Calculated properties

## ordered Rb0.5Na0.5F (R-3m)
PBEsol results
remark: without LO-TO splitting
top zone-centre optical mode: 277 cm^-1

## hexagonal BN, +0.75% uniaxial strain along [1-100]
GFN1-xTB (tight binding) results
average volume per atom: 9.2 Å^3/atom
experimental value: unstrained BN (P63/mmc): volume 9.04 Å³/atom (diffraction)